Calculated properties

- rhombohedral Sb (R-3m), Mg substituting for Sb, 1 in 32: PET-MAD-S 1.6 (machine-learned potential) energy of substitution -0.21 eV
- Al$_{4}$Nb$_{7}$TiC$_{4}$ (P3m1), point defect $\mathrm{Ge_{C}}$ (site 2 of 4), Ge doping level: 25%: HSE density of states within about 0.4 eV of the Fermi energy 0.356 states/eV per atom
- Pd$_{2}$NiPtLa$_{4}$ (Pmm2): HSE formation energy -0.88 eV atom⁻¹
- AgGeTaO5 (C2/c), Mg substituting for Ag, 1 in 4: HSE computed widest gap in the density of states around E$_{F}$ 3.902 eV, computed energy gap between occupied and unoccupied states 0.000 eV
- IrCo2Ga (F-43m), (110) surface, 6.2 Å film: HSE12s computed VBM–CBM gap 0.00 eV
- GaTi$_{2}$C (R3m): r2SCAN+D3(BJ) formation energy -0.86 eV atom⁻¹
- Co$_{2}$Fe$_{3}$ (I4/mmm), neutral point defect $\mathrm{V_{Fe}}$ (next to 4 Co and 4 Fe), 25-atom host supercell: r²SCAN density of states within about 0.4 eV of the Fermi energy 0.382 states/eV per atom, spin polarisation in the vicinity of the Fermi level -31.26 %, net spin magnetisation per cell 57.28 μ_B, highest spin moment of any atom 3.033 μ_B
- cubic ceria, (111) face, t$_{film}$ = 6.2 Å: r2SCAN-L computed VBM–CBM gap 1.87 eV [measured: bulk CeO2 (fluorite, Fm-3m): band gap 3.2 eV (single crystal, UV-visible absorption)]
- Al$_{4}$GaRhSc (P4/mmm), neutral point defect $\mathrm{V_{Rh}}$, relative to the pure elements, supercell of 28 atoms: r²SCAN ΔE$_{f}$ 3.93 eV
- Al$_{3}$CoRhRu (P3m1), (11-20) face, t$_{film}$ = 8.3 Å: r2SCAN+rVV10 computed VBM–CBM gap 0.00 eV
- TaCo4Ga3 (I4/mmm), (100) surface, 4.1 Å film: HISS (remark: doubtful) work function 4.39 eV
- AlB2-type chromium diboride, (10-11) face, t$_{film}$ = 3.9 Å: PBEsol+DMFT largest long-lived d-shell local moment in the paramagnetic state 0.603 μ_B, largest unscreened (instantaneous) d-shell local moment 2.017 μ_B, quasiparticle mass enhancement 1.646
- CrScNa$_{2}$O$_{4}$ (P2/m), neutral point defect $\mathrm{V_{O}}$ (3-fold site), 32-atom host supercell: DD-r2SCANH computed widest gap in the density of states around E$_{F}$ 2.288 eV, computed energy gap between occupied and unoccupied states 2.288 eV, net spin magnetisation per cell 12 μ_B, highest spin moment of any atom 3.047 μ_B
- Sc$_{6}$SiSe$_{3}$S$_{2}$ (C2/m): PET-OMAD-S (machine-learned potential) (remark: without LO-TO splitting) maximum zone-center phonon frequency (no LO-TO splitting) 384 cm⁻¹
- Ga$_{4}$GeSb$_{2}$Te (I-42m): GGA-PBEsol (remark: without LO-TO splitting) maximum zone-center phonon frequency (no LO-TO splitting) 266 cm⁻¹
- Ni$_{2}$PdPt (Cm), neutral point defect $\mathrm{V_{Pd}}$, 36-atom host supercell: r²SCAN mean radial shift ⟨Δr⟩ of the defect's first neighbours (negative if inward) -0.057 Å, maximum displacement of a host atom from its unrelaxed position 0.088 Å
- In$_{3}$Cu$_{2}$RhMg$_{3}$ (P-62m), (10-10) face, t$_{film}$ = 6.6 Å: r²SCAN ⟨d$_{NN}$⟩ 2.664 Å, slab thickness between the outermost nuclei 5.199 Å, minimum atomic pair distance r$_{min}$ 2.599 Å
- Mg$_{2}$Ba$_{2}$Sb$_{2}$O (P6$_{3}$/mmc), neutral point defect $\mathrm{V_{Sb}}$, 42-atom host supercell: r²SCAN mean radial shift ⟨Δr⟩ of the defect's first neighbours (negative if inward) -0.174 Å, maximum displacement of a host atom from its unrelaxed position 0.174 Å
- VMgO$_{3}$ (Cmcm): r2SCAN0 (remark: doubtful) computed widest gap in the density of states around E$_{F}$ 5.311 eV
- ordered GaP$_{0.2}$Sb$_{0.8}$ (Imm2), (100) face, t$_{film}$ = 8.5 Å: HSE valence band maximum below the vacuum level 5.07 eV
- YPd3AuB (P6/mmm): r²SCAN a-axis lattice constant 5.456 Å, lattice parameter c 7.592 Å
- Ir$_{8}$Ru, (110) thin film, parent-cubic {100} orientation, thickness of about 12 Å, with replacement of the outermost iridium by cobalt: HSE (remark: doubtful: the result may owe much to the strain of another method's geometry) work function 3.80 eV
- Y$_{2}$LaMg$_{9}$ (C2/m), neutral point defect $\mathrm{V_{Mg}}$ (site 1 of 3), 36-atom host supercell: optB88-vdW density of states within about 0.4 eV of the Fermi energy 0.886 states/eV per atom
- tetragonal rubidium hexaiodopalladate(IV) (I4/m, #87), neutral I vacancy defect (5-fold site), 36-atom host supercell: HSE03 (remark: doubtful) computed widest gap in the density of states around E$_{F}$ 0.598 eV, computed energy gap between occupied and unoccupied states 0.598 eV